Computed values

Task: estimate the GGA-PBE result for monoclinic WMo2VSe8 in #6.
Answer: near-Fermi-level density of states (DOS, window half-width ≈ 0.4 eV) 0.383 states/eV per atom

Task: estimate the GGA-PBEsol result for Zr3SnO8 in R-3.
Answer: formation enthalpy -2.98 eV atom⁻¹

Q: What does RPBE give for InGaN2 in P-4m2?
A: The volume is 14.1 A^3/atom.

Q: What does RPBE+U give for trigonal Mn2PCl in #156 (alternating spin-up and spin-down (0001) planes)?
A: The near-Fermi-level density of states (DOS, window half-width ≈ 0.2 eV) is 0.615 states/eV per atom, the mean Fermi velocity ⟨v_F⟩ is 2.093 10⁵ m/s, the spin polarisation near the Fermi level is 29.71 % and the highest spin magnetic moment among all atomic sites is 4.141 Bohr magnetons.

Q: What does HSE03 give for tetragonal Li2VTe2 in #115?
A: The magnetization M is 0.60 μB per atom.

Q: What does RPBE give for orthorhombic WCrO4 in #65 (+1.5% strain along [001], no Poisson relaxation)?
A: The magnetization M is 0.00 μB per atom.

Task: estimate the HSE06@PBE result for 2H-SiC in #186 (-1.5% strain along [0001], no Poisson relaxation).
Answer: calculated bandgap energy 3.27 eV
Experiment gives unstrained SiC (2H, P63mc) a band gap of 3.3 eV (indirect).

Q: What does r2SCAN meta-GGA give for hexagonal W6AlSiC4 in #187 (uniaxial strain ε = -2% along [1-100])?
A: The calculated bandgap energy is 0.00 eV.

Q: What does PBE+U give for triclinic MnV2P4O14 in #2?
A: The magnetization M is 0.43 μB per atom.

Q: What does DFT-LDA give for BaCaTi2O6 in Amm2 (-1.5% biaxial strain in the (001) plane, other dimensions held)?
A: The calculated minimum direct energy gap is 2.272 eV.

Task: estimate the DFT-LDA result for CuSbF2Br2 in P4mm.
Answer: volume 18.7 A^3/atom

Q: What does PET-MAD-S 1.6 (machine-learned potential) give for hexagonal Nb2VN3 in #187?
A: The formation enthalpy is -1.32 eV atom⁻¹.

Task: estimate the DFT-LDA result for Pd8In2Se in P4/mmm.
Answer: unit-cell parameter a 3.963 Å, lattice parameter c 10.88 Å, theoretical density 11.28 g/cm3, mean nearest-neighbor separation 2.648 Å, smallest first-neighbour distance of indium 2.764 Å and maximum first-shell bond length around indium 2.806 Å
When Pd8In2Se (P4/mmm) is measured, a = 4.007, c = 10.945 Å (powder X-ray diffraction).

Q: What does PET-OMAD-S (machine-learned potential) give for trigonal HfZrNbN3 in #156 (+4.5% strain along [0001], no Poisson relaxation)?
A: The ΔE vs. the undeformed cell is 25.75 meV per atom and the applied uniaxial stress (σ > 0 for tension) is 15.27 GPa.

Task: estimate the PBE0 result for ZrTiO4 in I-4m2 (+1% uniaxial strain along [110]).
Answer: calculated bandgap energy 4.41 eV
In the lab, unstrained ZrTiO4 (alloy, Pbcn) shows a band gap of 3.65 eV (diffuse reflectance at room temperature).

Task: estimate the r2SCAN meta-GGA result for a 2D form of SnGeBi4Te8 (in-plane ε_xx = ε_yy = +2.4%) (remark: doubtful).
Answer: hole effective mass (harmonic mean over directions) 0.698 m0

Task: estimate the r2SCAN meta-GGA result for GaAlP2 in P-4m2.
Answer: volume 20.4 A^3/atom

Task: estimate the SevenNet-0 (machine-learned potential) result for cubic MnFeCr4S8 in #216 (remark: not the ground state).
Answer: wavenumber of the lowest-lying optical phonon at the Brillouin zone centre (negative if imaginary) 91.99 cm⁻¹

Task: estimate the DFT-LDA result for NaTiSSe in Pmm2 (+2% biaxial strain in the (001) plane).
Answer: unit-cell parameter a 3.953 Å, unit-cell parameter b 3.999 Å, lattice parameter c 6.347 Å, theoretical density 3.010 g/cm3, mean nearest-neighbor separation 2.434 Å and smallest first-neighbour distance of sodium 2.684 Å

Q: What does GGA-PBE give for cubic perovskite KMgF3 ((110) in-plane biaxial strain of -0.5%)?
A: The wavenumber of the lowest-lying optical phonon at the Brillouin zone centre (negative if imaginary) is 143.3 cm⁻¹, the ⟨ε_∞⟩ is 2.054 and the n_avg (long-wavelength limit, mean over directions) is 1.433.
As measured, unstrained KMgF3 (Pm-3m) has an electronic permittivity of 1.85 (single crystal, infrared reflectivity at room temperature) and a refractive index of 1.404 (at 632.8 nm).

Q: What does r²SCAN0 give for gamma-Ge3N4 in Fd-3m (-0.75% biaxial strain in the (001) plane)?
A: The calculated bandgap energy is 4.41 eV.

Task: estimate the PET-OMat-S (machine-learned potential) result for orthorhombic Ru2Si in #62 ((100) in-plane biaxial strain of +1%).
Answer: volume 13.4 A^3/atom

Q: What does GGA-PBEsol give for tetragonal Hf2TiO6 in #139 (P = 12 GPa)?
A: The unit-cell parameter a is 3.452 Å, the lattice parameter c is 14.65 Å, the theoretical density is 9.532 g/cm3, the mean nearest-neighbor separation is 2.104 Å, the smallest first-neighbour distance of titanium is 2.085 Å and the maximum first-shell bond length around titanium is 2.085 Å.

Task: estimate the r2SCAN meta-GGA result for tetragonal MgZnSi2As4 in #82.
Answer: volume 22.4 A^3/atom